InAlN2 (Cm) (+0.8% biaxial strain in the (001) plane) was studied in HSE06@PBE, where its calculated E_gap equals 2.2 eV. In the lab, Al0.5In0.5N (alloy, wurtzite, P63mc) shows an optical gap of 2.56 eV (film, sputtered on sapphire, degenerate n-type 10^20-10^21 cm-3, Burstein-Moss shifted).
Within optB88-vdW, RuCa2O4 (Cmce) is found to have a calculated E_gap of 0.0 eV.
Within DFT-PBEsol, cubic TaKO3 is found to have a calculated E_gap of 2.1 eV. Experimentally, it has a band gap of 3.6 eV (perovskite).
Within HSEsol, PAsO4 (Cmcm) is found to have a calculated E_gap of 2.3 eV.
In2GaAlN4 (Fmm2) was studied in LAK, where its calculated E_gap equals 1.4 eV.
CsBr (Pm-3m) (at the lattice parameters of CsCl) was studied in DFT-PBEsol, where its calculated E_gap equals 4.5 eV. In the lab, unstrained CsBr (Pm-3m) shows a band gap of 7.3 eV.
Al5GaP3As3 (P3m1) (+2% (0001) biaxial strain, out-of-plane dimension fixed) was studied in DFT-PBEsol, where its calculated E_gap equals 1.2 eV.
Sn4S5Se3 (P3m1) ((0001) plane strained biaxially by +1%) was studied in PBE+D3(BJ), where its calculated E_gap equals 0.3 eV. In the lab, unstrained SnS1.25Se0.75 (alloy, P-3m1) shows an optical gap of 1.71 eV (300 K, piezoreflectance).
Within DFT-PBEsol, W2VTa (P2/m) is found to have a calculated E_gap of 0.0 eV.
Within HSE03, WHf3O8 (Pmmm) is found to have a calculated E_gap of 0.0 eV.
ZrHfSrBaO6 (F-43m) was studied in revPBE, where its calculated E_gap equals 3.5 eV.
Within DFT-HSE06, Pb4Sn2Ta2O13 (Imm2) is found to have a calculated E_gap of 2.5 eV.
Within DFT (LDA), rock-salt AgCl (Fm-3m) is found to have a calculated E_gap of 0.6 eV. Experiment gives it a band gap of 3.2 eV (rock-salt, 300 K, indirect).
K5SeCl3 (P-62m) was studied in DFT-HSE06, where its calculated E_gap equals 1.6 eV.
Within GW (G0W0@PBE), Al3As2Sb (I-4m2) is found to have a calculated E_gap of 1.8 eV.
Within DFT-PBE, AgAuSe (Pnma) (on the lattice of AgTlSe) is found to have a calculated E_gap of 0.2 eV.